Calculated properties

Compound; Symmetry; Case; Theory; Remark; Result; experiment
alpha-quartz germanium dioxide(0001) surface; -; d_slab = 11.4 Å; RPBE; doubtful: it includes the strain energy of another functional's geometry; surface energy γ 0.6 J m⁻²; -
ZrSn2SeS5; -; nanosheet; PBEsol; -; "m_h* (harmonic average over directions) 0.399 m₀; ΔE_mix vs. isostructural 2D ZrSn2S6 and 2D ZrSn2Se6 -5.501 meV/atom"; -
full-Heusler VFe2Al; -; -; RPBE; doubtful; density of states within about 0.2 eV of the Fermi energy 0.081 states/eV per atom; -
TiNbRu4Al2(10-10) surface; R-3m; d_slab = 5.0 Å; PBEsol; -; WF 4.3 eV; -
CsGaS2-mC16; -; -; PET-OMat-S (machine-learned potential); -; V/N 33 Å3/atom; volume = 30.83 Å³/atom (diffraction)
zinc oxide (ZnO); -; slab cut parallel to the (110) plane, ≈9-Å-thick layer; PBEsol; -; WF 5.2 eV; -
TiMo; Cmmm; neutral Ti-on-Mo antisite, 32-atom cell, Ti-rich; PBEsol; -; formation energy E_f 0.0 eV; -
pyrite copper disulfide(001) surface; -; d_slab = 8.6 Å; r2SCAN; -; density of states within about 0.2 eV of the Fermi energy 0.628 states/eV per atom; -